Computed values

| formula | symmetry | system | method | remark | result | measured |
|---|---|---|---|---|---|---|
| InGaZnO₄ | R3m | neutral Va_{In} defect, supercell size: 28 atoms, reference: pure elements | MACE-MPA-0+D3(BJ) (machine-learned potential) | - | E_form 8.25 eV | - |
| ScV2N2Br | P-6m2 | neutral N vacancy, 24-atom cell, from the pure elements | DFT (PBE) | doubtful: it includes the strain energy of another functional's geometry | E_form 3.43 eV | - |
| rutile GeO₂ | - | (100) surface, slab thickness = 8.9 Å | DFT (r2SCAN) | - | IP 8.88 eV | - |
| Hf₃Rh₃SiGe₂ | P-6 | - | vdW-DF-cx | doubtful: it includes the strain energy of another functional's geometry | heat of formation -0.95 eV atom⁻¹ | - |
| alpha-Si₃N₄ | - | O_{N} defect (site 4 of 4), 1-in-16 replacement | DFT (PBE) | - | theoretical widest band gap in the vicinity of the Fermi level 4.194 eV; theoretical E_LUMO − E_HOMO 0.000 eV | undoped Si3N4 (P31c): optical gap 5.6 eV (powder, diffuse reflectance edge) |
| anticotunnite Na₂S | - | (001) surface, slab thickness = 8.3 Å | HSE06@PBE | - | theoretical Eg (direct) 2.835 eV | - |
| LaIrIn₅ | P4/mmm | Pt_{Ir} defect, 1-in-4 replacement | DFT (PBEsol) | - | lattice parameter a 4.690 Å; lattice constant c 7.533 Å; ⟨dNN⟩ (dopant site, 8-fold coordination) 2.790 Å; ΔV/V (per-atom volumes) 0.407 % | - |
| Ga4AlP4Sb | Cm | - | RPBE | doubtful: it includes the strain energy of another functional's geometry | heat of formation -0.34 eV atom⁻¹ | - |
| TiMoCo₆ | P-6m2 | neutral Va_{Co} defect (site 1 of 2), supercell size: 24 atoms, reference: pure elements | SevenNet-l3i5 (machine-learned potential) | - | E_form 1.26 eV | - |
| GeBi₂Te₄ | R-3m | - | rVV10 | - | volume 33.9 Å3/atom | volume 29.61 Å³/atom (diffraction) |
| Pt₃SSe₅ | Cm | - | DFT (LDA) | - | DOS near EF (about ±0.2 eV) 0.226 states/eV per atom | - |
| Co4CuAg3 | P-6m2 | - | DFT (LDA) | - | density ρ 10.26 g/cm3; average nearest-neighbor distance ⟨dNN⟩ 2.531 Å; lattice parameter a 5.192 Å; lattice constant c 4.320 Å; average distance d_avg from Ag to the 12 nearest atoms 2.622 Å; average distance d_avg from Cu to the 12 nearest atoms 2.587 Å | - |
| Hg₂SeTe | P3m1 | (11-20) surface, slab thickness = 4.5 Å | DFT (PBEsol) | - | average nearest-neighbor distance ⟨dNN⟩ 2.603 Å; distance between the top and bottom atomic planes of the slab 2.957 Å; smallest interatomic separation 2.552 Å | - |
| Ag | - | (111) surface slab, roughly 12 Å in thickness, outermost Ag sites occupied by Al | DFT (PBEsol) | - | DOS near EF (about ±0.2 eV) 0.338 states/eV per atom | - |
| L10 PdPt | - | - | DFT (PBE) | - | DOS near EF (about ±0.2 eV) 1.899 states/eV per atom; average vF 3.223 10⁵ m/s | - |
| WMoS₃Se | - | freestanding sheet | hybrid DFT (HSE06) | doubtful | electron affinity χ 4.11 eV | - |